First-principles data

We ran HSE06 on the Cl_Br defect (4-fold site) in Na2FeBr4 [Cmmm, No. 65] (1 of 16 replaced) and found that its calculated max. energy gap near EF is 3.911 eV, its calculated energy separation between the highest filled and lowest empty states is 3.911 eV, its net μ_spin per cell is 16 Bohr magnetons and its largest local spin magnetic moment μ_spin is 3.712 Bohr magnetons. We ran PET-OMAD-S (machine-learned potential) on In4Al2P3Sb3 [R3, No. 146] and found that its volume per atom is 28 Å³ per atom. We ran PBEsol on Pd8AuSn2 [Immm, No. 71] and found that its density of electronic states g(E) within roughly 0.4 eV on either side of the Fermi level is 0.468 states/eV per atom. We ran MS-B86bl on Y2Ni2Sn [P4/mbm, No. 127] and found that its calculated Eg is 0.0 eV. We ran r²SCAN on AgInSeTe [R3m, No. 160] and found that its unit cell dimension a is 4.483 angstrom, its lattice constant c is 21.60 angstrom, its density is 5.688 g/cc, its average nearest-neighbor distance is 2.717 angstrom and its minimum atomic pair distance r_min is 2.694 angstrom. We ran HSEsol on the (100) surface of ZrNiGe [P4/nmm] (13.3 Å film) and found that its density of electronic states g(E) within roughly 0.2 eV on either side of the Fermi level is 0.508 states/eV per atom. When the Cd_Ag defect (site 3 of 6) in Ag2Cu [P3m1, No. 156] (1 of 24 replaced) is calculated with LDA, the density of electronic states g(E) within roughly 0.4 eV on either side of the Fermi level is 0.275 states/eV per atom. We ran HISS on ZrICl [C2/m] and found that its calculated minimum vertical band gap is 1.229 eV. We ran PBEsol on GdBiO4 [P2_1/c, No. 14] and found that its unit cell dimension a is 7.739 angstrom, its b-axis length is 5.482 angstrom, its lattice constant c is 7.752 angstrom, its density is 8.742 g/cc, its average nearest-neighbor distance is 2.126 angstrom and its cell angle beta (conventional cell) is 96.30 degrees. When the Ga_Sn defect in Sr2Ni4SnAs3 [P-4m2, No. 115] (1 of 4 replaced) is calculated with HSE06, the density of electronic states g(E) within roughly 0.4 eV on either side of the Fermi level is 0.425 states/eV per atom. We ran HSE06 on the Cr_Ti defect (12-fold site) in Ti5Te4 [I4/m, No. 87] (1 of 15 replaced) and found that its density of electronic states g(E) within roughly 0.4 eV on either side of the Fermi level is 0.530 states/eV per atom. Experiment gives LiO2 (Fm-3m) a volume of 8.59 Å³/atom (diffraction). When pyrite-type LiO2 is calculated with r²SCAN, the volume per atom is 9 Å³ per atom. When PtAu4Ag [Cmc2_1, No. 36] is calculated with EAM (force field), the volume per atom is 17 Å³ per atom. We ran HSE06 on a (11-20)-oriented surface of La2Pd2SiAs [P-6m2, No. 187] (thickness t = 4.3 Å) and found that its E_vac − EF is 3.7 eV. We ran LDA on ZrV3C4 [R-3m, No. 166] (remark: doubtful: it includes the strain energy of another functional's geometry) and found that its ΔEf is -0.6 eV atom⁻¹. When the Si_Sb defect (3-fold site) in KV3Sb5 [P6/mmm, No. 191] (1 of 15 replaced) is calculated with PBEsol+DMFT, the maximum long-time d-shell magnetic moment in the paramagnetic phase is 0.284 Bohr magnetons and the maximum instantaneous local moment of a d shell is 1.910 Bohr magnetons. When MgV2Rh3 [P4/mmm, No. 123] is calculated with HSE06 (remark: doubtful: it includes the strain energy of another functional's geometry), the ΔEf is -0.5 eV atom⁻¹. We ran HISS on a (10-10)-oriented surface of Hf4In2BN [P-3m1, No. 164] (thickness t = 8.6 Å) (remark: doubtful: it includes the strain energy of another functional's geometry) and found that its E_surf is 2.4 J m-2. We ran PBEsol on the neutral Mo_Ti defect (site 1 of 2) in TiMoSiC3 [P3m1, No. 156] (48-atom host supercell) and found that its density of electronic states g(E) within roughly 0.4 eV on either side of the Fermi level is 0.336 states/eV per atom. When Nb3Ag2 [Fmmm] is calculated with HISS, the volume per atom is 18 Å³ per atom. We ran PBEsol on a (110)-oriented surface of WTiO4 [I4_1md, No. 109] (thickness t = 9.5 Å) and found that its density of electronic states g(E) within roughly 0.2 eV on either side of the Fermi level is 0.473 states/eV per atom. As measured, ZnSe (zincblende, F-43m) has a band gap of 2.7 eV (298 K). We ran r²SCAN on ZnSe [R3m] and found that its calculated max. energy gap near EF is 1.901 eV and its calculated energy separation between the highest filled and lowest empty states is 1.901 eV. When SrCa2Al [P4mm, No. 99] is calculated with AM05, the calculated Eg is 0.0 eV. When B substituting for Zn in cubic ZnS (1 in 27) is calculated with PBEsol (remark: doubtful), the substitution energy is 3.2 eV.